UOsTe in F-43m | r²SCAN+rVV10 | volume 23 Å³ per atom
TiO(SeO3) in C2/c | r²SCAN, of the electrons alone, at long wavelengths | birefringence 0.146 | refractive index 2.206
BeMoO4 in F-43m | HSE06 | net moment 0.0 μB per atom
GePS in Pnma, temperature: 300 | Boltzmann equation in the hybrid HSE06 | mean lattice thermal conductivity at 300 K by the Boltzmann equation in HSE06 13.16 W/(m K) | lattice thermal conductivity in HSE06 at 300 K in the worst direction 4.31 W/(m K) | ratio of the lattice thermal conductivity in HSE06 at 300 K in the best direction to that in the worst 6.8 | mean width of the phonons, as a share of their frequency, in HSE06 at 300 K 0.6 % | share of the lattice thermal conductivity that is tunnelling between modes at 300 K by the Boltzmann equation in HSE06 0.95 %
Rb2BeSnTe4 in C2/c | HSE06 | computed least direct gap 1.12 eV
Sc4Se3S in R-3m | r²SCAN+rVV10 | energy of formation -1.9 eV per atom
Sr2Th2As3P(01-12) in R-3m | r²SCAN+rVV10 | surface energy 0.8 J/m²
Lu2Rh3Al9 in Cmcm | r²SCAN | bulk modulus 132 GPa
Mg2CdV2O8 in P2_1/c | r²SCANh | computed band gap 4.1 eV
Po2Te3(01-11) in P3_121 | r²SCAN+rVV10 | surface energy 0.3 J/m²
Li2HgSiSe4 in I-42m | r²SCAN+rVV10 | bulk modulus 40 GPa
MnFe2O5 in C2/c | r²SCAN+U | shear modulus 100 GPa | Young's modulus 257 GPa
NiPd3O6 in Pmc21 | r²SCAN+U | bulk modulus 167 GPa
Gd2O3 in R-3c | r²SCAN | volume 15 Å³ per atom [lab value: Gd2O3 (Ia-3): volume = 15.70 Å³/atom (diffraction)]
Se5S(001) in P2/c | r²SCAN+rVV10 | surface energy 0.2 J/m²
Mo5Ge3 in I4/mcm | r²SCAN | volume 15 Å³ per atom
La2BiV2O8(AsO4) in C2/c | r²SCAN | volume 13 Å³ per atom
CuPdTe2I in Pnma | r²SCAN | volume 26 Å³ per atom
δ-NiIn in Pm-3m, (210) surface, no spin | r²SCAN | work function 4.2 eV
NiMn5N5 in P4/mmm | r²SCAN | density 6.43 g/cm³ | energy above competing phases 3 meV/atom | cohesive energy 4.60 eV/atom | states at Fermi level 0.21 per eV per atom
FeHfTe in F-43m | HSE06 | computed band gap 1.8 eV
WC-type ZrS | r²SCAN | bulk modulus 147 GPa
Y4ZrRuRhN(100) in C2 | PBEsol | surface energy 1.4 J/m²
V5Si2N8 in P-6m2 | r²SCAN (remark: the magnetic order is undecided) | largest atomic moment 0.19 μB | magnetisation 0.05 T | size of the spin polarisation at Fermi level 59 %
CsGe2Cl5(310) in Pmn2_1 | r²SCAN+rVV10 | surface energy 0.2 J/m²
In2Al3As5 in Imm2 | r²SCANh | volume 25 Å³ per atom
BO in Immm | r²SCAN | net moment 0.0 μB per atom
Zn4Ta2O9 in P-3c1 | HSE06 | computed least direct gap 4.87 eV
Sr4La5C18 in P4/mmm | r²SCAN | volume 18 Å³ per atom
Sc2AsSe in R-3m | r²SCAN | bulk modulus 88 GPa
ScAlRhTa3O6F12 in P3 | r²SCAN+rVV10 | density 5.62 g/cm³ | energy above competing phases 78 meV/atom | cohesive energy 6.03 eV/atom
ZnGa2O4 in Fd-3m, temperature: 300 | Boltzmann equation in PET-MAD, on a structure that the potential relaxed and DFT didn't | share of the lattice thermal conductivity that is tunnelling between modes at 300 K by the Boltzmann equation in a learned potential 3.68 % | share of the heat-carrying phonons' scattering that is by four-phonon collisions at 300 K by the Boltzmann equation in a learned potential 3.6 % | free path beyond which half of the heat is carried at 300 K by the Boltzmann equation in a learned potential 111.3 nm | lattice thermal conductivity along a at 300 K by the Boltzmann equation in a learned potential 21.17 W/(m K) | lattice thermal conductivity along b at 300 K by the Boltzmann equation in a learned potential 21.17 W/(m K) | lattice thermal conductivity along c at 300 K by the Boltzmann equation in a learned potential 21.17 W/(m K) [lab value: thermal conductivity = 22.13 W/(m K) (spinel, single crystal, 298 K), thermal conductivity = 22.1 W/(m K) (spinel, single crystal, 298 K)]